Formula  Symmetry  Case  Functional  Calculated lowest direct bandgap [eV]  measured
ordered In0.5Al0.5P  P-4m2, #115  (001)-plane biaxial strain: -0.5%  DFT-PBEsol  1.666  In0.5Al0.5P (alloy, F-43m): smallest direct gap = 2.69 eV (film, 5 K)